In the lab, SiO2 (P41212) at ambient pressure shows a volume of 14.35 Å³/atom (diffraction).
Q: What does Vashishta (force field) give for SiO2 (P41212) (at 5 GPa)?
A: The volume is 11.4 A^3/atom.

Task: estimate the DFT (PBEsol) result for MoCuCo2 (P4/mmm, #123) (in the unit cell of TaCuCo2).
Answer: calculated electronic band gap 0.00 eV

Task: estimate the DFT (PBE) result for Pd3Cu3Si2 (Pmmm, #47) (remark: doubtful: it includes the strain energy of another functional's geometry).
Answer: E_form -0.25 eV per atom

Q: What does DFT-LDA give for RuCoNi3Al5 (Amm2) (+1.5% uniaxial strain along [010])?
A: The electronic density of states near the Fermi level (within about 0.2 eV) is 0.566 states/eV per atom, the spin polarisation of the electronic states near the Fermi level is -1.25 % and the maximum local spin moment is 0.131 Bohr magnetons.

Task: estimate the PET-MAD-S 1.6 (machine-learned potential) result for KAgBr2 (P-3m1, #164).
Answer: frequency of the lowest Γ-point optical mode (negative values denote imaginary frequencies) 54.91 cm⁻¹

Task: estimate the DFT (PBEsol) result for BaSrIrO4 (I4mm, #107) (+2.4% (001) biaxial strain).
Answer: lattice strain Δd/d0 of the (001) planes -1.322 %

Q: What does DFT (PBE) give for Cd5MgS6 (Cm, #8)?
A: The electron effective mass is 0.15 m0.

Task: estimate the Tersoff (force field) result for Ge3Si5 (P3m1, #156).
Answer: volume 21.0 A^3/atom